DFT results

[RPBE] Na₂SO₄-V: atomic volume = 14.1 Å3/atom; vs measured: volume 12.67 Å³/atom (diffraction)
[DFT (r2SCAN)] Zr2Ag (I4/mmm): atomic volume = 21.3 Å3/atom; vs measured: volume 21.08 Å³/atom (diffraction)
[HSEsol] Ti₂AlN (P6₃/mmc): atomic volume = 12.6 Å3/atom
[MS2] claudetite (As2O3) (P21/c): atomic volume = 16.7 Å3/atom; vs measured: volume 15.30 Å³/atom (diffraction)
[AM05] SrMg₃SiN₄ (I4₁/a): atomic volume = 12.5 Å3/atom; vs measured: volume 12.40 Å³/atom (293 K, diffraction)
[r2SCAN+D3] rock-salt SrSe (Fm-3m): atomic volume = 30.3 Å3/atom; vs measured: volume 30.23 Å³/atom (diffraction)
[PBE+D3] columbite MnNb₂O₆ (remark: D3 may have made this false): atomic volume = 11.7 Å3/atom; vs measured: volume 11.73 Å³/atom (diffraction)
[DFT (r2SCAN)] tetragonal BaMoO₄: atomic volume = 16.9 Å3/atom; vs measured: volume 16.67 Å³/atom (298 K, diffraction)
[RPBE] Ag5IO6 (R-3c): atomic volume = 15.2 Å3/atom; vs measured: volume 13.63 Å³/atom (diffraction)
[DFT (r2SCAN)] Ag₂Nb(S₂)(P₂S₆) (Pnma): atomic volume = 21.6 Å3/atom; vs measured: volume 20.92 Å³/atom (diffraction)
[r2SCAN+D3] α-BeSO₄: atomic volume = 11.3 Å3/atom; vs measured: volume 11.59 Å³/atom (diffraction)
[rev-vdW-DF2] δ-Y₂S₃ (P2₁/m): atomic volume = 23.5 Å3/atom; vs measured: volume 23.57 Å³/atom (293 K, diffraction)